First-principles data

Within HSE12, a two-dimensional crystal of TiPtSe4 (C2/m) (thickness of 3 layers) is found to have a theoretical smallest direct gap of 1.599 eV.

BaCaMn4Bi4 (Pm) was studied in PBEsol (remark: not the ground state), where its formation energy equals -0.02 eV per atom.

The (10-10) facet of MgAu2AgAl2 (P-3m1) (t_film = 3.9 Å) was studied in N12, where its vacuum work function equals 3.85 eV.

The (100) facet of NbMo2Al8 (C2/m) (t_film = 4.5 Å) was studied in r2SCAN, where its electronic DOS in a window of about ±0.2 eV centered on the Fermi energy equals 0.420 states/eV per atom.

Within HSE06, the (100) facet of ScZrIn (I4mm) (t_film = 6.6 Å) is found to have a vacuum work function of 3.32 eV.

Within evGW0@PBEsol, a Sc atom occupying an In lattice site (site 1 of 2) in In2GaAl5N8 (Cm) (1-in-4 replacement) is found to have a theoretical largest E_g near the Fermi energy of 3.590 eV and a theoretical energy gap between occupied and unoccupied states of 3.590 eV.

Within PBE0, Ga substituting for In in HgInPSe (R3m) (7.69% Ga) (remark: doubtful: differences from other cells or methods may come from unequal k-meshes, smearings or other settings) is found to have a theoretical largest E_g near the Fermi energy of 1.359 eV and a theoretical energy gap between occupied and unoccupied states of 1.359 eV.

The (110) facet of TiV2Cr (P4/mmm) (t_film = 6.2 Å) was studied in r2SCAN, where its electronic DOS in a window of about ±0.2 eV centered on the Fermi energy equals 1.152 states/eV per atom.

Within PET-MAD-S 1.6 (machine-learned potential), GaF3 (R-3m) is found to have a V/N of 13.3 Å³ per atom. In experiments on GaF3 (R-3c), the volume is 11.77 Å³/atom (293 K, diffraction).

Within LDA, a Mo atom occupying a Pb lattice site in B1 lead sulphide (1-in-16 replacement) (remark: doubtful: the moment doesn't fit the electron count, so bands are partly filled on this k-mesh) is found to have a total magnetization of the cell of 3.263 Bohr magnetons and a maximum local spin moment of 2.434 Bohr magnetons.

Pt3Ni (Pmmm) was studied in LDA, where its electronic DOS in a window of about ±0.2 eV centered on the Fermi energy equals 1.908 states/eV per atom, its Fermi-surface average of v_F equals 2.632 10⁵ m/s, its DOS spin polarization near E_F equals -22.71 % and its maximum local spin moment equals 0.555 Bohr magnetons.

Within HSE06, CoNi2Cu2 (P-3m1) (remark: doubtful: the cells may be in different spin or electronic states, so their differences needn't come from the stated change) is found to have an electronic DOS in a window of about ±0.2 eV centered on the Fermi energy of 0.443 states/eV per atom, a DOS spin polarization near E_F of -48.93 % and a maximum local spin moment of 2.152 Bohr magnetons.